Simulation summary

1. CaLaAuSSe<sub>2</sub> (Cmcm), pressurized to 2 GPa: hybrid DFT (HSE06) calculated electronic band gap 1.95 eV
2. C14H4Te12 (P-1): HSE06+D3(BJ) calculated electronic band gap 0.87 eV
3. rosiaite-type lead metaantimonate, (0001) biaxial strain, ε = -1.5%: DFT-PBEsol calculated electronic band gap 2.09 eV [measured: PbSb2O6 (P-31m): optical gap = 3.54 eV (taking the edge as indirect, at an unstated temperature, by diffuse reflectance, on a powder)]
4. TiAl7 (Fm-3m), -1% biaxial strain in the (001) plane: DFT (LDA) calculated electronic band gap 0.00 eV
5. MgHgBeS<sub>3</sub> (P3m1): LDA (VWN) calculated electronic band gap 0.92 eV
6. Ba2Cu2ZnO2S2 (I4/mmm), on the lattice of Sr2Cu2ZnO2S2: r²SCAN0 calculated electronic band gap 3.66 eV
7. TiGeO<sub>4</sub> (I-4), fixed SiGeO<sub>4</sub> cell: hybrid DFT (HSE06) (remark: doubtful: two programs disagree under PBEsol) calculated electronic band gap 6.19 eV
8. Zn3SiGe2C3S3 (P31m), P31m order with 67% unlike pairs: DFT (r2SCAN) calculated electronic band gap 1.80 eV
9. BaGeAs<sub>2</sub>O<sub>8</sub> (C2/m): hybrid DFT (HSE06) calculated electronic band gap 5.05 eV
10. FeNiTe (P-3m1): LDA (VWN) calculated electronic band gap 0.00 eV
11. HfTiFe<sub>3</sub>Sb<sub>2</sub> (Cm), ordered, space group Cm: hybrid DFT (HSE06) calculated electronic band gap 1.80 eV
12. BaPbSc<sub>4</sub>O<sub>8</sub> (F-43m): hybrid DFT (HSE06) calculated electronic band gap 3.66 eV
13. L12 FePd<sub>3</sub>, pressurized to 5 GPa: DFT-PBEsol calculated electronic band gap 0.00 eV [measured: FePd3 (Pm-3m) at ambient pressure: band gap = 0 eV (a metal, no gap)]
14. C12H10S2 (P21/c): rVV10 calculated electronic band gap 1.98 eV
15. In<sub>6</sub>N<sub>5</sub>As (P31m): hybrid DFT (HSE06) calculated electronic band gap 0.36 eV
16. tetragonal Ag1 K1 Mn1 Te2 (I-4m2, no. 119): hybrid DFT (HSE06) calculated electronic band gap 2.49 eV
17. MgCdAgInS<sub>4</sub> (Cm), applied [001]–[010] shear of +5.4%: hybrid DFT (HSE06) calculated electronic band gap 1.54 eV
18. Mn2IrO4 (Cmmm): hybrid DFT (HSE06) calculated electronic band gap 0.00 eV
19. TiMo<sub>2</sub>Si<sub>3</sub>Ge<sub>3</sub> (C2), under uniaxial strain of +2.4% in the [010] direction: hybrid DFT (HSE06) calculated electronic band gap 0.00 eV
20. Sr2AlGaSn2H2 (P3m1), on the lattice of Ba2AlGaSn2H2: hybrid DFT (HSE06) calculated electronic band gap 0.88 eV
21. CuNb<sub>13</sub>O<sub>33</sub> (C2/m), (100) biaxial strain, ε = +4.5%: CAM-B3LYP (remark: doubtful: the k-mesh, or the interpolation on it, may be too coarse) calculated electronic band gap 5.90 eV
22. NaPuCO5 (P63/mmc), +2.4% biaxial strain in the (11-20) plane: hybrid DFT (HSE06) calculated electronic band gap 4.37 eV
23. TaRuAgAl (F-43m): DFT-PBEsol calculated electronic band gap 0.00 eV
24. Y<sub>3</sub>AlTe<sub>6</sub> (R-3), pressurized to 4 GPa: hybrid DFT (HSE06) calculated electronic band gap 0.65 eV
25. TiSe (Pnma), -1.6% uniaxial strain along [001]: DFT (r2SCAN) calculated electronic band gap 0.00 eV
26. Ag<sub>2</sub>TcFCl<sub>5</sub> (I4mm), fixed K<sub>2</sub>TcFCl<sub>5</sub> cell: DFT (r2SCAN) calculated electronic band gap 0.00 eV
27. lutetium pyrosilicate (Lu<sub>2</sub>Si<sub>2</sub>O<sub>7</sub>) (C2/m): DFT-PBEsol calculated electronic band gap 4.65 eV [measured: optical gap = 7.15 eV (10 K, exciton peak in synchrotron VUV luminescence excitation)]
28. Ba<sub>2</sub>BiCl (R-3m): GW (G0W0@r²SCAN) calculated electronic band gap 1.77 eV
29. PoBiBr (P3m1): CAM-B3LYP calculated electronic band gap 3.27 eV
30. MgLa<sub>3</sub>N (Pmmm), (010)-plane biaxial strain: -3%, cell clamped out of plane: hybrid DFT (HSE06) calculated electronic band gap 0.00 eV
31. ScInS<sub>2</sub> (P6<sub>3</sub>/mmc), (10-10) biaxial strain, ε = +1%: MGGAC calculated electronic band gap 0.81 eV
32. Ge<sub>2</sub>S<sub>3</sub>H<sub>2</sub> (R-3), (0001) biaxial strain, ε = -0.75%: HSE06+D3 calculated electronic band gap 3.67 eV